Computed values

crystal & symmetry & system & method & result & expt. \\
\hline
ScO & R-3m & - & r²SCAN & cell parameter a 3.292 Å; lattice parameter c 18.18 Å & - \\
BeAg2SiSe4 & #82 & S_Se center, 1 in 16 & HSE06 & cell parameter a 5.892 Å; lattice parameter c 10.24 Å; ⟨d$_{NN}$⟩ (dopant site, 4-fold coordination) 2.366 Å; relative change in volume per atom -0.961 % & - \\
TaS$_{4}$ & C2/c, #15 & - & r2SCAN+D3(BJ) & cell parameter a 13.30 Å; unit-cell edge length b 10.43 Å; lattice parameter c 6.999 Å & - \\
Al (aluminium) & P31m, #157 & Pb on a lattice site (site 1 of 4), substitution level 1/54 & GGA-PBEsol & cell parameter a 7.808 Å; lattice parameter c 2.877 Å; ⟨d$_{NN}$⟩ (dopant site, 11-fold coordination) 2.961 Å; relative change in volume per atom 1.907 % & - \\
LaF3 & P-3c1 & - & HSE06 & cell parameter a 7.200 Å; lattice parameter c 7.354 Å & a = 7.2, c = 7.376 Å (diffraction) \\
RuIr3O8 & R-3 & - & r²SCAN & cell parameter a 6.890 Å; lattice parameter c 8.429 Å & - \\
In7GaP3As5 & P1 & - & r²SCAN & cell parameter a 4.225 Å; unit-cell edge length b 7.318 Å; lattice parameter c 14.65 Å & - \\
Mg$_{2}$Rh$_{5}$B$_{2}$Ge & P4/mbm, #127 & - & r²SCAN & cell parameter a 9.332 Å; lattice parameter c 2.908 Å & a = 9.317, c = 2.906 Å \\
Cd$_{26}$FeS$_{27}$ & Fm$\bar{3}$m, #225 & - & r²SCAN & cell parameter a 16.33 Å & - \\
Zr2TaMoC4 & P1 & - & r²SCAN & cell parameter a 3.216 Å; unit-cell edge length b 5.566 Å; lattice parameter c 5.575 Å & - \\
L10 NbIr & - & In substituting for Nb, substitution level 1/16 & r²SCAN & cell parameter a 2.869 Å; lattice parameter c 3.862 Å; ⟨d$_{NN}$⟩ (dopant site, 12-fold coordination) 2.858 Å; relative change in volume per atom 0.391 % & - \\
Ca2Al2O5 & Ima2 & Pd substituting for Ca, 6.25% Pd & HSE06 & cell parameter a 14.31 Å; unit-cell edge length b 5.412 Å; lattice parameter c 5.236 Å; ⟨d$_{NN}$⟩ (dopant site, 7-fold coordination) 2.395 Å; relative change in volume per atom -0.159 % & - \\
In4Ga4As5Sb3 & Amm2 & Pb substituting for In (next to 3 As and 1 Sb), 25% Pb & r²SCAN & cell parameter a 4.320 Å; unit-cell edge length b 8.632 Å; lattice parameter c 24.59 Å; ⟨d$_{NN}$⟩ (dopant site, 4-fold coordination) 2.824 Å; relative change in volume per atom 2.811 % & - \\
chalcopyrite CuGaTe2 & I-42d & Cd substituting for Cu, 1 in 10 & r²SCAN & cell parameter a 6.080 Å; lattice parameter c 12.14 Å; ⟨d$_{NN}$⟩ (dopant site, 4-fold coordination) 2.809 Å; relative change in volume per atom 2.662 % & - \\
Ba$_{3}$In$_{2}$O$_{6}$ & I4/mmm, #139 & Y substituting for Ba (22-fold site), substitution level 1/9 & r²SCAN & cell parameter a 4.242 Å; lattice parameter c 21.14 Å; avg. dopant–NN distance 2.173 Å; relative change in volume per atom -0.520 % & - \\
ZrMnGe2 & P4/nmm & - & r²SCAN & cell parameter a 3.753 Å; lattice parameter c 9.536 Å; density 7.206 g/cc; mean nearest-neighbour (NN) spacing 2.610 Å; min. internuclear distance 2.484 Å & - \\